Compound, Space group, Functional, Volume [Å³ per atom], lab value
2H-InCuO₂, "P6₃/mmc, no. 194", HSE06, 13.7, InCuO2 (R-3m): volume 13.60 Å³/atom (diffraction)
Li2Al2VO5, C2/m, r2SCAN+U, 8.5, -
rhombohedral Pb₂₆RbSe₂₆F, "R3m, no. 160", HSEsol, 28.4, -
HgNb7S16, P2/c, r2SCAN+rVV10, 19.9, -
Ra3Ge2Si2Se, Pnma, r2SCAN+rVV10, 33.7, -
tetragonal HoOI, "P4/nmm, no. 129", r2SCAN, 24.2, -
triclinic In₁₇GdAs₆Se₃₆, "P1, no. 1", r2SCAN+rVV10, 26.1, -
In2Sn2O7, Fd-3m, r2SCAN, 12.2, -
Na4Cu2SbP, Amm2, r2SCAN, 21.9, -
orthorhombic GaBe₂PN₄, "Pmn2₁, no. 31", r2SCAN, 8.6, -
trigonal Hf₂Ru₅OsAl₄ intermetallic, "P3̄m1, no. 164", r2SCAN, 14.6, -
β′-MoO₃, "P2₁/c, no. 14", r2SCAN+U+rVV10, 12.8, volume 13.34 Å³/atom (diffraction)
monoclinic Mg₆Nb₅O₂₁P, "Cm, no. 8", r2SCANh, 13.0, -
triclinic GaIn₂Zn₂As₃Te₂, "P1, no. 1", r2SCAN+rVV10, 26.9, -
tetragonal calcium mercury molybdenum oxide (CaHgMo₂O₈), "I4̄, no. 82", r2SCAN+rVV10, 12.8, -
cubic silver manganese oxide (Ag₇MnO₁₂), "F4̄3m, no. 216", r2SCAN, 12.6, -
Bi4Sc11MoS24, Pm, r2SCAN, 20.9, -
monoclinic K₂GeSe₃, "P2₁/c, no. 14", r2SCAN+rVV10, 31.2, -
Sc3Sb2N2, P-3m1, r2SCAN, 18.6, -
orthorhombic gold tantalum oxide (AuTaO₄), "Cmmm, no. 65", r2SCAN, 14.0, -
Nb4Fe5Al3, R-3m, r2SCAN, 14.3, -
hexagonal cobalt germanide (Co₃Ge), "P6̄m2, no. 187", PBEsol, 11.4, -
tetragonal LaB₆H, "P4/mmm, no. 123", r2SCAN, 9.3, -
tetragonal mercury indium hafnium sulfide (HgIn₂HfS₆), "I4₁/amd, no. 141", r2SCAN+rVV10, 23.6, -
tetragonal TaNi₂Ir intermetallic, "I4/mmm, no. 139", r2SCAN, 13.1, -
hexagonal Ti₉Hf₆KRbC₁₂O₆, "P6̄c2, no. 188", r2SCAN, 12.3, -
Dy2NCl3, Pbcn, r2SCAN+rVV10, 21.4, -
tetragonal Hf₂Na₂As₂O, "I4/mmm, no. 139", r2SCAN, 20.2, -
orthorhombic scandium niobium silicide (Sc₂Nb₃Si₄), "Cmcm, no. 63", r2SCAN, 16.5, -
monoclinic rubidium scandium telluride (RbSc₃Te₅), "C2/m, no. 12", r2SCAN+rVV10, 32.2, -
rhombohedral ordered Mg₀.₅Zn₀.₅Te₀.₅Se₀.₅, "R3m, no. 160", HSE06, 27.8, -
tetragonal ordered Mg₀.₂₅Hg₀.₅Zn₀.₂₅Se, "I4̄, no. 82", r2SCAN+rVV10, 26.4, -